PBE predicts that Bi3IrBr2 in Cmcm has a volume of 33 Å³/atom.

rev-vdW-DF2 predicts that GeBrCl in Pmn2$_{1}$, #31 has a density of 3.70 g/cm³ and an energy above competing phases of 32 meV/atom.

r2SCAN+rVV10 predicts that CrVO(PO4) in C2/c has a formation energy of -2.5 eV/atom.

r2SCAN predicts that TlCuS in Pnma has a volume of 24 Å³/atom.

PBE gives CeFeAu$_{6}$ in No. 225 a density of 14.80 g/cm³, an energy above competing phases of 294 meV/atom, a cohesive energy of 3.49 eV/atom and a states at Fermi level of 1.31 per eV per atom.

r2SCAN+rVV10 predicts that BiYRa$_{2}$O$_{6}$ in Fm$\bar{3}$m, #225 has a formation energy of -2.7 eV/atom.

r2SCAN+rVV10 predicts that Al$_{2}$RaSe$_{4}$ in I422, #97 has a net magnetic moment of 0.0 μB/atom.

r2SCAN+U gives Ni2Cr2O7 in C2/m a largest atomic moment of 1.68 μB and a lead of parallel spins over the best other order of -33.4 meV per magnetic atom.

In experiments on Ga2NiS4 (P-3m1), the optical gap is 1.5 eV (trigonal layered, single crystal, reflectance with Kramers-Kronig analysis). HSE06 gives Ga$_{2}$NiS$_{4}$ in P$\bar{3}$m1, #164 a band gap by HSE06 of 2.08 eV.

r2SCAN gives CsFeO$_{5}$S in P2$_{1}$, #4 a density of 3.28 g/cm³, an energy above competing phases of 41 meV/atom and a cohesive energy of 4.57 eV/atom.

In the lab, Rb2O (Fm-3m) shows a volume of 25.52 Å³/atom (diffraction). r2SCAN gives Rb$_{2}$O in Pnma, #62 a volume of 24 Å³/atom.

r2SCAN predicts that MnSr$_{4}$O$_{5}$ in Cmcm, #63 has a density of 4.96 g/cm³, an energy above competing phases of 52 meV/atom, a cohesive energy of 5.20 eV/atom and a states at Fermi level of 0.06 per eV per atom.

r2SCAN predicts that AgBa$_{2}$TeO$_{6}$ in I4/m, #87 has a density of 6.82 g/cm³ and a cohesive energy of 4.51 eV/atom.

r2SCAN gives NbY$_{2}$KO$_{6}$ in Pnnm, #58 a net magnetic moment of 0.0 μB/atom.

PBE0 gives Tl$_{2}$GeF$_{6}$ in P$\bar{3}$m1, #164 a formation energy of -2.4 eV/atom.

r2SCAN gives TaScC$_{2}$ in P6$_{3}$/mmc, #194 a density of 8.88 g/cm³, a cohesive energy of 7.48 eV/atom and a states at Fermi level of 0.15 per eV per atom.